Computed values

Calculations on SbF3 (space group C2) with HSE06+D3 yield a calculated electronic band gap of 5.76 eV. In experiments on SbF3 (Ama2), the optical gap is 4.3 eV (UV-vis-NIR absorption edge).
Calculations on ordered MnSe0.5S0.5 (space group P6_3/mmc) with HSE06 hybrid DFT yield a calculated electronic band gap of 2.12 eV.
Calculations on LuBi2O4Cl (space group P4/mmm) with HSE06 hybrid DFT yield a calculated electronic band gap of 2.47 eV.
With HSE06 hybrid DFT, we obtain for BaAu2O2 (space group I4_1/amd) a calculated electronic band gap of 2.63 eV.
Calculations on NaLiS (space group Pnma) with HSE06 hybrid DFT yield a calculated electronic band gap of 4.41 eV.
Calculations on scheelite-type NaBiW2O8 (space group I-4) with r2SCAN meta-GGA yield a calculated electronic band gap of 3.44 eV. In experiments on NaBiW2O8 (alloy, I41/a), the band gap is 3.5 eV (300 K, optical transmission).
Calculations on ordered K0.5Na0.5NbN2 (space group I-4) with HSE06 hybrid DFT yield a calculated electronic band gap of 3.44 eV.
Calculations on GaAlO3 (space group R3c) with HSE06 hybrid DFT yield a calculated electronic band gap of 5.88 eV. Measurements on GaAlO3 (alloy, R-3c) find a band gap of 6.45 eV (film, XPS energy-loss onset).
Calculations on MgInGaTe4 (space group I-4) with HSE06 hybrid DFT yield a calculated electronic band gap of 1.46 eV.
With HSE06 hybrid DFT, we obtain for CsYTe2 (space group P6_3/mmc) a calculated electronic band gap of 2.00 eV.
With HSE06 hybrid DFT, we obtain for brannerite-type MgV2O6 a calculated electronic band gap of 4.06 eV.
With HSE06 hybrid DFT, we obtain for Sr2FeH6 (space group Fm-3m) a calculated electronic band gap of 3.75 eV.